| Compound | Symmetry | System | Theory | Remark | Result | experimental value |
|---|---|---|---|---|---|---|
| Cr₂ZnC | R3̄m | - | SevenNet-0 (machine-learned potential) | without LO-TO splitting | top optical phonon 535 cm-1 | - |
| TaGaO₂ | R3̄m | - | DFT-r2SCAN | - | density of states within about 0.2 eV of the Fermi level 0.330 states/eV per atom; mean Fermi velocity 6.926 10⁵ m/s | - |
| TaCoNiGa | P42/mmc | - | DFT-r2SCAN | doubtful | net moment 0.3 μB/atom | - |
| Zr₄InBi | Cmmm | biaxial ε∥ = +3%, (100) plane | DFT-r2SCAN | - | lattice constant a 5.186 Å; lattice constant b 10.15 Å; lattice constant c 5.451 Å; density 7.973 g/cm³; mean distance to the nearest neighbour 3.081 Å; shortest distance from Zr to its first shell of neighbours 3.077 Å | - |
| PtLi₇ | Fm3̄m | - | SevenNet-l3i5 (machine-learned potential) | - | lowest optical phonon at the zone centre (negative if imaginary) -96.09 cm⁻¹ | - |
| Nb₂Ru₃IrCo₂ | Pmm2 | P = 5 GPa | BEEF-vdW | - | density of states within about 0.2 eV of the Fermi level 1.021 states/eV per atom | - |
| TiSSe | I2₁2₁2₁ | - | DFT-PBEsol | - | lattice constant a 5.472 Å; lattice constant b 5.506 Å; lattice constant c 10.16 Å; density 3.447 g/cm³; mean distance to the nearest neighbour 2.303 Å; shortest distance from Ti to its first shell of neighbours 2.262 Å | - |
| iodine(III) chloride | P1̄ | P = 1 GPa | r2SCAN+D3(BJ) | - | hole mass (harmonic mean over directions) 1.988 m_e | - |
| In₃AlAs₂Sb₂ | P4̄m2 | +3.6% strain along the [100] axis, no transverse cell relaxation | DFT-HSE06 | - | calculated band gap 0.2 eV | - |
| In4GaSb2As3 | Cm | - | MACE-MPA-0 (machine-learned potential) | - | energy of formation -0.2 eV/atom | - |
| tetradymite-type Bi₂Se₂Te | - | ε_[0001] = +3.6%, uniaxial | rev-vdW-DF2 | - | volume 31 Å³/atom | unstrained Bi2Se2Te (R-3m): volume = 29.43 Å³/atom (diffraction) |
| Co₄Pd₃Ni | Immm | - | EAM (force field) | - | volume 13 Å³/atom | - |
| TaCr₂AlC₂ | P6₃/mmc | - | DFT-HSE06 | - | net moment 0.8 μB/atom | - |
| Al₄AsP₃S₈Se₈ | C2 | - | DFT-HSE06 | doubtful: it includes the strain energy of another functional's geometry | energy of formation -0.5 eV/atom | - |
| C₆H₆Ga₂F₂O₄ | P1̄ | - | SevenNet-0+D3(BJ) (machine-learned potential) | - | lowest optical phonon at the zone centre (negative if imaginary) 56.96 cm⁻¹ | - |
| WTiSi₂C₄ | P3m1 | 10% unlike-species pairs, P3m1 ordering | DFT-HSE06 | - | density of states within about 0.4 eV of the Fermi level 0.222 states/eV per atom | - |
| Ca₅CrNi₂O₈ | P4/mmm | - | DFT-HSE06 | - | calculated band gap 0.0 eV | - |
| AgCuGa₂Te₃Se | P1 | 50% unlike-species pairs, P1 ordering | DFT-HSE06 | doubtful: it includes the strain energy of another functional's geometry | energy relative to the P1 order with 67% unlike pairs 48.17 meV/atom | - |
| Ni₂PtAl₅ | Imm2 | - | EAM (force field) | - | bulk modulus 103 GPa | - |
| Ti₆CrSb₂ | Amm2 | - | TM | - | density of states within about 0.2 eV of the Fermi level 1.068 states/eV per atom | - |
| C₂₈H₃₀O₂S₂ | P1̄ | P = 4 GPa | r2SCAN+D3(BJ) | - | lattice constant a 4.555 Å; lattice constant b 7.468 Å; lattice constant c 14.26 Å; density 1.601 g/cm³; mean distance to the nearest neighbour 1.163 Å; shortest distance from C to its first shell of neighbours 1.077 Å | C28H30O2S2 (P-1): a = 5.118, b = 7.873, c = 15.815 Å (single crystal, 293 K, single-crystal X-ray diffraction, on the paper's own axes) |
| TaW2S6 | Cm | - | MACE-MPA-0 (machine-learned potential) | doubtful: it includes the strain energy of another functional's geometry | energy of formation -0.9 eV/atom | - |
| Hf₃S₂SeTe₃ | R3 | - | DFT (LDA) | - | density of states within about 0.2 eV of the Fermi level 0.198 states/eV per atom | - |
| Zr₃N | P6₃22 | - | DFT (LDA) | - | calculated band gap 0.0 eV | - |